According to r2SCAN meta-GGA, Sr2PbSe3 in P-3m1, No. 164 has a volume of 30.6 Å³ per atom.
According to TM, TaVPt2 in P4/mmm, No. 123 has a volume of 15.0 Å³ per atom.
According to r²SCAN+D3(BJ), KMg4Sb3 in R-3m has a volume of 29.7 Å³ per atom.
According to PET-OMat-S (machine-learned potential), LiVTe2 in P6_3/mmc, No. 194 has a volume of 21.7 Å³ per atom.
According to DFT (PBEsol), Pt4Pb in I4/m, No. 87 has a volume of 16.5 Å³ per atom.
According to r2SCAN meta-GGA, TaW2MoP4 in P3m1 has a volume of 14.8 Å³ per atom.
At the Stillinger-Weber (force field) level, Zn6S3Se2Te in P31m, No. 157 shows a volume of 22.4 Å³ per atom.
According to MS-B86bl, wurtzite BeO in P63mc has a volume of 7.0 Å³ per atom. Measurements on it find a volume of 6.90 Å³/atom (diffraction).
At the r2SCAN meta-GGA level, Lu2InBiO6 in R3, No. 146 shows a volume of 14.1 Å³ per atom.
At the DFT (PBEsol) level, wurtzite cadmium telluride in P6_3mc, No. 186 (at 8 GPa) shows a volume of 29.8 Å³ per atom. Experiment gives CdTe (F-43m) at ambient pressure a volume of 34.01 Å³/atom (diffraction).
According to HISS, La2InFeO6 in R-3, No. 148 (remark: not the ground state) has a volume of 12.9 Å³ per atom.
At the r2SCAN meta-GGA level, Ir2CoNi in C2/m, No. 12 (-0.75% uniaxial strain along [100]) shows a volume of 12.8 Å³ per atom.